Calculated properties

formula; space group; system; theory; remark; result; observed
monoclinic ZrO2; -; -0.75% biaxial strain in the (001) plane; GGA-PBE; -; "lattice constant a 5.152 Å; lattice constant b 5.206 Å; lattice constant c 5.413 Å; density 5.712 g/cm³; mean distance to the nearest neighbour 2.084 Å; shortest distance from Zr to its first shell of neighbours 2.046 Å"; "ZrO2 (P21/c): a = 5.148, b = 5.203, c = 5.316 Å (on the paper's own axes); unstrained ZrO2 (baddeleyite, P21/c): density 5.82 g/cm³ (mineral)"
Ti8CN3; C222, No. 21; -; r²SCAN; -; "lattice constant a 5.884 Å; lattice constant b 8.889 Å; lattice constant c 5.878 Å; density 4.720 g/cm³; mean distance to the nearest neighbour 2.065 Å; shortest distance from C to its first shell of neighbours 2.077 Å"; -
Y4Sc2AlInN8; Pm, No. 6; -; GGA-PBE; -; calculated band gap 0.64 eV; -
Ga3AlP2As2; Cm; +0.75% uniaxial strain along [001]; GGA-PBE; -; lowest optical phonon at the zone centre (negative if imaginary) 65.71 cm⁻¹; -
ZrNbSi2; Pmmm, No. 47; -; LDA; -; volume 16.2 Å³ per atom; -
Nb4S3Se5; P3m1, No. 156; -3% biaxial strain in the (0001) plane; PBE+D3(BJ); -; "lattice constant a 3.276 Å; lattice constant c 24.20 Å; density 6.367 g/cm³; mean distance to the nearest neighbour 2.509 Å; shortest distance from Nb to its first shell of neighbours 2.445 Å; longest distance from Nb to its first shell of neighbours 2.582 Å"; -
B4SbAs2P; P-42m, No. 111; -; HSE06@PBE; -; calculated band gap 1.52 eV; -
In2SeS; -; ultrathin sheet; LDA; doubtful; electron affinity 4.69 eV; -